* Rb2CaH4 (I4/mmm), gap: HSE06, wavelength: 589, thickness: 500: an independent-particle absorption spectrum (r2SCAN, shifted to HSE06's gap) νd 20.6
* EuVO3 (Pm-3m): DFT (PBE) shear modulus μ 97 GPa, Young's modulus 247 GPa
* Sr2NiH4 (C2/c): DFT (r2SCAN) ρ 3.73 g/cm^3, decomposition energy (negative if stable) 31 meV per atom, atomization energy per atom 3.05 eV/atom
* Gd3PbN (Pm-3m): DFT (r2SCAN) magnetic moment 0.00 μ_B/atom
* rock-salt YSb (Fm-3m): r2SCAN+rVV10 cell volume per atom 29.6 Å³ per atom [experiment: volume = 29.28 Å³/atom (diffraction)]
* Mg4Fe3O7 (R3): r2SCAN+rVV10 conduction-band-edge exchange splitting ΔEex 0.00 eV
* Mn2Hf3O8 (R-3m): DFT (PBE) formation energy per atom -2.67 eV/atom
* Th3Ni3P4 (I-43d): DFT (r2SCAN) ρ 9.09 g/cm^3, decomposition energy (negative if stable) 95 meV per atom, atomization energy per atom 5.74 eV/atom